Calculated properties

At the hybrid DFT (HSE06) level, SrGe4O9 (P321, trigonal) shows a volume of 12.8 Å³/atom. As measured, it has a volume of 12.60 Å³/atom (293 K, diffraction).
At the DFT (r2SCAN) level, ordered Hg0.75Zn0.25Se (I-42m, tetragonal) shows a volume of 27.6 Å³/atom.
At the DFT (r2SCAN) level, W15Ru48Ir (Fmm2, orthorhombic) shows a volume of 14.0 Å³/atom.
At the HSEsol level, LaCuO3 (R-3c) shows a volume of 11.1 Å³/atom. Measurements on it find a volume of 11.54 Å³/atom (diffraction).
According to DFT (r2SCAN), CdAlSbTe (R3m, rhombohedral) has a volume of 32.1 Å³/atom.
At the r2SCAN+U+rVV10 level, MnAl2O4 spinel (Fd-3m, cubic) shows a volume of 9.8 Å³/atom.
At the DFT (r2SCAN) level, PrPa2O6 (Immm, orthorhombic) shows a volume of 13.8 Å³/atom.
According to r2SCAN+rVV10, Ba2SiTe2S2 (P-1, triclinic) has a volume of 32.4 Å³/atom.